{"formula": "Cu₂Te", "sg": "#129", "xc": "rVV10", "cell volume per atom [Å³/atom]": 18.1}
{"formula": "Mg₃Cu₄Al", "sg": "#139", "xc": "r²SCAN", "cell volume per atom [Å³/atom]": 14.5}
{"formula": "PbCd4S3Se2", "sg": "C2/m", "xc": "r²SCAN", "cell volume per atom [Å³/atom]": 22.6}
{"formula": "SiSbTe₃", "sg": "#1", "xc": "rev-vdW-DF2", "cell volume per atom [Å³/atom]": 29.6}
{"formula": "MnRh2Ga4", "sg": "P4/mmm", "xc": "r²SCAN", "cell volume per atom [Å³/atom]": 15.0}
{"formula": "Hf2PtS2Se4", "sg": "Cm", "case": "-1% uniaxial strain along [001]", "xc": "MACE-MPA-0+D3(BJ) (machine-learned potential)", "cell volume per atom [Å³/atom]": 22.2}
{"formula": "TiPt8", "sg": "I4/mmm", "case": "-1% uniaxial strain along [110]", "xc": "MEAM (force field)", "cell volume per atom [Å³/atom]": 15.1, "experiment": "unstrained TiPt8 (I4/mmm): volume = 14.96 Å³/atom (diffraction)"}
{"formula": "Al6MoO12", "sg": "R-3", "xc": "MACE-MPA-0+D3(BJ) (machine-learned potential)", "cell volume per atom [Å³/atom]": 9.1}
{"formula": "LiAgIn₂Se₄", "sg": "#82", "xc": "r²SCAN", "cell volume per atom [Å³/atom]": 27.2}
{"formula": "Cd₃Mg₅Se₄Te₄", "sg": "#160", "xc": "PBEsol", "cell volume per atom [Å³/atom]": 30.2}
{"formula": "PdIn", "sg": "#12", "xc": "HSE06", "cell volume per atom [Å³/atom]": 18.7}
{"formula": "CdSn₃Se₄", "sg": "#166", "case": "R3m-type order, 12% pairs of dissimilar atoms", "xc": "MACE-MPA-0 (machine-learned potential)", "cell volume per atom [Å³/atom]": 26.6}